Calculated properties

Cs2NiAs2 [#63] | r²SCAN+rVV10 | E_form: -0.35 eV per atom
Ti3Mo2Si3C [C2221] | r²SCAN | E_form: -0.72 eV per atom
BiSeI (bismuth selenide iodide) [#62] | r²SCAN+rVV10 | E_form: -0.44 eV per atom; vs measured: formation enthalpy = -102.4 kJ/mol (powder, 298 K, EMF with an ionic-liquid electrolyte)
Sr2AlSi2 [#139] | GGA-PBEsol | E_form: 0.01 eV per atom
scheelite erbium vanadate | r²SCAN | E_form: -3.30 eV per atom
GdIrSnH2 [#194] | r²SCAN | E_form: -0.63 eV per atom
CsLiMoO4 (caesium lithium molybdate) [#7] | r²SCAN+U | E_form: -2.18 eV per atom
Pd2AgH2 [#156] | r²SCAN | E_form: -0.09 eV per atom
L12 lanthanum tristannide | r²SCAN | E_form: -0.56 eV per atom; vs measured: formation enthalpy = -253.6 kJ/mol
HgTaO3 [#12] | HSE | E_form: -2.15 eV per atom
Li2IrZn [F-43m] | LDA | E_form: -0.20 eV per atom
SnSiO4 [Cmmm] | r²SCAN | E_form: -2.23 eV per atom